First-principles data

The (11-20) surface of wurtzite SiGe (P63mc) (9.8 Å film, hydrogen-capped) was studied in RPBE, where its ionization potential equals 4.53 eV.
Within PBE, rhombohedral Mg₄GaBi (R3̄m) is found to have a density of electronic states g(E) within roughly 0.4 eV on either side of the Fermi level of 0.178 states/eV per atom.
rhombohedral InBNP (R3m) was studied in PBE, where its enthalpy of formation equals -0.15 eV per atom.
Within PET-MAD-S 1.6 (machine-learned potential), rhombohedral Sc₃InN₄ (R3̄m) is found to have an enthalpy of formation of -1.65 eV per atom.
Within HSE06@PBE, a (112̄0)-oriented surface of hexagonal yttrium oxide sulfide (film 7.5 angstroms in thickness) is found to have an ionization potential of 5.30 eV.
Within rev-vdW-DF2, orthorhombic CoBr₂Cl (Cmcm) is found to have an energy relative to the composition-weighted average of CoCl₃ and CoBr₃ in their P63/mcm forms of -1.895 meV/atom.
Within rev-vdW-DF2, monoclinic W₂Mo₂SeSTe₆ (Pm) is found to have an enthalpy of formation of -0.30 eV per atom.
Ag substituting for Ni in CoNi3Si8 (Pm-3m) (1 in 6) was studied in PBE, where its lattice constant a equals 5.490 Å, its average distance from the dopant site to its 8 nearest neighbors equals 2.516 Å and its lattice volume change on a per-atom basis equals 4.758 %.
A neutral Ga interstitial in wurtzite GaN (P63mc) (36-atom cell) was studied in WC, where its total magnetization of the cell equals 0.923 μ_B and its maximum site-projected spin moment equals 0.112 μ_B.
A (010)-oriented surface of orthorhombic PbGeO₄ (Cmmm) (film 3.4 angstroms in thickness) was studied in PBE, where its surface energy per unit area equals 1.09 J/m2.
Within r2SCAN, Zr substituting for Hf in SrHfO3 (Pnma) (1 in 8) is found to have an energy of substitution of 0.29 eV.
Within revTPSS, the neutral point defect V_N (next to 4 Al, 1 Ga and 1 Sc) in monoclinic ScGaAl₆N₈ (C2/m) (calculated in a cell of 48 atoms) is found to have a maximum site-projected spin moment of 0.315 μ_B.
Within PBE, L10 AgPd (P4/mmm) (remark: doubtful: it includes the strain energy of another functional's geometry) is found to have an alloy formation energy referenced to the Fm3̄m phases of silver and palladium of -39.75 meV/atom.
Within PBE, the point defect Al_Ge (next to 4 Ge) in cubic SiGe₇ (P4̄3m) (on 1 of 56 sublattice sites) is found to have a lattice constant a of 5.716 Å, an average distance from the dopant site to its 4 nearest neighbors of 2.475 Å and a lattice volume change on a per-atom basis of -0.257 %.
hexagonal tungsten mononitride (WN) (P6₃mc) was studied in rev-vdW-DF2, where its density of electronic states g(E) within roughly 0.4 eV on either side of the Fermi level equals 0.663 states/eV per atom.
FeCu (P4/mmm) was studied in PBEsol, where its density of electronic states g(E) within roughly 0.4 eV on either side of the Fermi level equals 0.860 states/eV per atom, its DOS spin polarization near E_F equals -52.46 %, its maximum site-projected spin moment equals 2.470 μ_B, its Drude plasma energy ħω_p averaged over directions equals 6.699 eV, its in-plane Drude plasma frequency equals 6.786 eV and its c-axis unscreened plasma energy equals 6.523 eV. When Fe0.5Cu0.5 (alloy, Fm-3m) is measured, the ordered moment is 2.35 μB (for Fe, low-temperature saturation magnetization).
A (112̄0)-oriented surface of trigonal GeSi₂C₂Sn (P3m1) (film 3.5 angstroms in thickness) was studied in PBE, where its surface energy per unit area equals 0.62 J/m2.
Within PBE, epsilon-Cu3Sn (Pmmn) is found to have a density of electronic states g(E) within roughly 0.2 eV on either side of the Fermi level of 0.259 states/eV per atom.
GeBiSbSe4 (R3m) was studied in rev-vdW-DF2, where its electron effective mass equals 0.17 mₑ.
rhombohedral CsKPtCl₃Br₃ (R3m) was studied in HSE06@PBE, where its computed widest gap in the density of states around E_F equals 2.754 eV and its computed energy separation between the highest filled and lowest empty states equals 2.754 eV.
Within revPBE, the (100) surface of TiNbGe2Si2 (C2) (4.3 Å film) (remark: doubtful: it includes the strain energy of another functional's geometry) is found to have a surface energy per unit area of 1.33 J/m2.
Within LDA, Ge3Sn (Cm) is found to have a volume of 25.0 Å^3/atom.
An atomically thin sheet of ε-molybdic oxide (N = 3 layers) was studied in PBEsol, where its computed direct band gap equals 2.508 eV. When MoO3 (orthorhombic alpha-MoO3, Pnma) is measured, the smallest direct gap is 3.2 eV (nanostructure, diffuse reflectance spectroscopy).
Within r2SCAN, monoclinic Pt₃ZnSO₅ (Pm) (remark: doubtful: it includes the strain energy of another functional's geometry) is found to have an enthalpy of formation of -0.74 eV per atom.